Calculated properties

Formula & Space group & Case & Method & Remark & net magnetic moment μ [μ_B/atom] & experimental value \\
\hline
VSeTe & #187 & at the lattice parameters of MoSeTe & rev-vdW-DF2 & - & 0.30 & - \\
FeNbS$_{2}$Se$_{2}$ & #187 & - & DFT (LDA) & - & 0.24 & - \\
SrCaRu2O6 & I-42m & - & DFT (LDA) & - & 0.29 & - \\
NiCu & #12 & - & DFT (LDA) & - & 0.08 & - \\
Mn$_{2}$PI & #187 & - & WC & not the ground state & 1.90 & - \\
MnFeBr6 & R3 & +3.6% biaxial strain in the (0001) plane & rev-vdW-DF2 & - & 0.12 & - \\
AsMn$_{2}$SbO$_{6}$ & #160 & - & DFT (LDA) & - & 0.80 & - \\
CoRhAs & #189 & P = 6 GPa & DFT-PBEsol & - & 0.37 & - \\
Ag$_{2}$Fe$_{2}$B$_{2}$O$_{7}$ & #9 & - & PBE+U & - & 0.00 & - \\
EuPbS$_{2}$ & #166 & - & r2SCAN+rVV10 & - & 1.75 & - \\
K$_{2}$Co$_{2}$O$_{3}$ & #14 & - & DFT-r2SCAN & - & 0.00 & - \\
lanthanum cobaltate & #74 & - & DFT-PBE & - & 0.31 & LaCoO3 (phase not stated): saturation moment per atom = 0.14 μB (film, 10 K, epitaxially strained on LSAT(111)) \\
CoRu$_{2}$Ni & #8 & - & LDA (VWN) & - & 0.20 & - \\
RbKRhF$_{6}$ & #216 & uniaxially strained by +1.5% along [001] & DFT-r2SCAN & - & 0.11 & - \\
K3MoF6 & Fm-3m & at 10 GPa & DFT-PBE & - & 0.30 & - \\
cubic LaFeO3 & Pm-3m & - & DFT-PBEsol & - & 0.65 & LaFeO3 (orthorhombic perovskite, Pnma): saturation moment per atom = 0.0088 μB (single crystal, in a saturating field, weak ferromagnetic moment of canted antiferromagnet) \\
ferric orthophosphate & #63 & ferromagnetic (001) sheets with alternating magnetization & DFT-HSE06 & - & 0.00 & - \\
CuTaCo2 & P4/mmm & on the lattice of TiTaCo2 & DFT-PBE & - & 0.14 & - \\
NiFe & #129 & (110) biaxial strain, ε = -1% & DFT-r2SCAN & - & 1.70 & unstrained Fe0.5Ni0.5 (alloy, Fm-3m): saturation moment per atom = 1.65 μB (magnetisation) \\
Fe$_{2}$PtNi & #99 & uniaxially strained by +1% along [001] & DFT-PBEsol & - & 1.59 & - \\
Co6OF11 & Amm2 & - & PBE+U & - & 0.06 & - \\
IrCo$_{3}$ & #65 & (001) biaxial strain, ε = -3% & DFT-PBEsol & - & 1.02 & - \\
ZnV$_{2}$O$_{4}$ & #141 & - & DFT-PBEsol & - & 0.00 & - \\
MnP-type iron monoarsenide & #62 & biaxially strained by +1.6% in the (001) plane, cell otherwise fixed & DFT-PBEsol & - & 0.00 & - \\